Computed values

When ordered SrCaMg<sub>0.5</sub>Cd<sub>0.5</sub>P<sub>2</sub> [Cm] (uniaxial strain ∥ [100]: +1%) is calculated with GW (G₀W₀@HSE06), the calculated E<sub>gap</sub> is 2.20 eV.
We ran AM05 on intermetallic AgW<sub>3</sub> [Fm-3m] and found that its volume per atom is 15.8 Å3/atom.
When Sm2Mn2In [P4/mbm] is calculated with PBE, the formation energy is -0.01 eV/atom.
When Mg<sub>2</sub>IrCuO<sub>6</sub> (magnesium iridium copper oxide) [R3] is calculated with PBEsol, the formation energy is -1.48 eV/atom.
In experiments on SrZrO3 (Pnma), the volume is 13.79 Å³/atom (diffraction). When SrZrO<sub>3</sub> (strontium zirconium oxide) [Pnma] is calculated with PET-OMAD-S (machine-learned potential), the volume per atom is 13.6 Å3/atom.
When Al5NAs2Sb2 [R3m] (on the lattice of Ga5NAs2Sb2) is calculated with r2SCAN, the average nearest-neighbor distance is 2.345 Å and the mean first-shell distance at the Al site is 2.452 Å.
When SiSn [P63/mmc] is calculated with PBEsol, the DOS near E<sub>F</sub> (about ±0.2 eV) is 0.515 states/eV per atom, the Fermi velocity averaged over the Fermi surface is 10.66 10⁵ m/s and the energy relative to the P3m1 phase is 179.8 meV/atom.
When Pd2HfGe2 [I4/mmm] is calculated with MS0, the DOS near E<sub>F</sub> (about ±0.2 eV) is 0.451 states/eV per atom.